{"compound": "rock salt titanium mononitride", "space_group": "Fm-3m", "method": "revTPSS", "atomic volume [Å³/atom]": 9.5, "observed": "volume 9.51 Å³/atom (diffraction)"}
{"compound": "BaSn(PO4)2", "space_group": "C2/m", "method": "r²SCAN", "G [GPa]": 42, "Young's modulus [GPa]": 104}
{"compound": "L12 Co3Pt(110) surface", "method": "r²SCAN", "vacuum work function [eV]": 4.63}
{"compound": "MnNb8Mo3O32", "space_group": "P1", "method": "r²SCAN", "ρ [g/cm³]": 4.33, "energy relative to competing phases [meV atom⁻¹]": 71, "cohesive energy per atom [eV/atom]": 6.17}